r²SCAN predicts that ZrFeGa5 [P4/mmm] has a theoretical band gap of 0.00 eV.
r2SCAN+SOC gives orthorhombic MgAgCd₂Te₄ [Ama2] (with the lattice vectors of MgAgZn₂Te₄) a theoretical band gap of 0.00 eV.
In experiments on CaSe (Fm-3m), the smallest direct gap is 4.9 eV (at an unstated temperature). optB88-vdW predicts that hexagonal CaSe [P6₃/mmc] has a theoretical minimum direct band gap of 2.498 eV.
HSE predicts that cubic Ni₂SiO₄ [Fd3̄m] ((001) in-plane biaxial strain of +3%) has a theoretical band gap of 4.41 eV.
GGA-PBEsol gives orthorhombic Cd₅S₃Te₂ [Imm2] ((010) in-plane biaxial strain of +1.5%) an average in-plane stress (tensile positive) of 1.176 GPa.
r2SCAN+rVV10 predicts that triclinic C₉H₅N [P1̄] (under 1.5 GPa) has a theoretical band gap of 2.99 eV.
GW (G0W0@PBE) predicts that cubic Ba₂SnTiO₆ [Fm3̄m] (uniaxially strained by -1.5% along [110]) has a theoretical minimum direct band gap of 4.876 eV.
SG4 gives tetragonal MgCdHg₂Se₄ [I4̄2m] ((110) in-plane biaxial strain of +3%) a theoretical band gap of 0.00 eV.
GGA-PBEsol predicts that Al2ZrO5 [Cmcm] has a harmonic mean of the directional hole effective masses of 1.132 m_0, a G_Hill of 78.29 GPa, a VRH Young's modulus of 203.2 GPa, a VRH Poisson's ratio of 0.298 and a polycrystalline longitudinal sound velocity of 8.047 km s⁻¹.
r²SCAN gives RbRuF6 [R-3m] a bulk elastic modulus of 22 GPa.
r²SCAN predicts that trigonal YTaN₂O [P3₂21] has a formation energy from the elements of -2.18 eV per atom.
PBEsol+SOC predicts that tetragonal USiS [P4/nmm] ((001) in-plane biaxial strain of +0.8%) has a density of states N(E) averaged over approximately EF ± 0.2 eV of 1.676 states/eV per atom, a largest single-site spin moment (m_max) of 1.205 μB and a largest magnitude of the atomic orbital moment μL of 1.552 μB.